corkite (PbFe3(PO4)(SO4)(OH)6): calculated and measured properties

### Density
| source | value | notes |
|---|---|---|
| r2SCAN+U | 4.28 g/cm³ | calculated |
| measured | 4.295 g/cm³ | corkite |

### Volume
| source | value | notes |
|---|---|---|
| r2SCAN+U | 9.97 Å³/atom | calculated |
| measured | 9.90 Å³/atom | diffraction |